DFT results

full-Heusler Ni2HfSn (space group Fm-3m)
functional: B3LYP
volume per atom: 15.7 Å³ per atom
lab value: volume 15.19 Å³/atom (diffraction)

tetragonal Au2 Ge2 La1 (space group I4/mmm, tetragonal)
functional: revPBE+D3
volume per atom: 20.2 Å³ per atom

tetragonal Eu1 Ge1 Li2 S4 (space group I-42m, tetragonal)
functional: r²SCAN
volume per atom: 20.6 Å³ per atom

MnBr2 (space group P-3m1)
functional: PBE+U
volume per atom: 32.5 Å³ per atom

tetragonal Cs5 P5 Se12 (space group P-4, tetragonal)
functional: r2SCAN+D4
volume per atom: 33.7 Å³ per atom
lab value: volume 33.46 Å³/atom (292 K, diffraction)

NaOsO3 (space group Pnma)
functional: r2SCAN+D4
volume per atom: 10.7 Å³ per atom

orthorhombic Mg1 O5 Te2 (space group Pbcn, orthorhombic)
functional: revPBE+D3
volume per atom: 14.5 Å³ per atom
lab value: volume 14.44 Å³/atom (295 K, diffraction)

orthorhombic Na2W2O7 (sodium ditungstate) (space group Cmce, orthorhombic)
functional: HSEsol
volume per atom: 14.2 Å³ per atom
lab value: volume 14.36 Å³/atom (diffraction)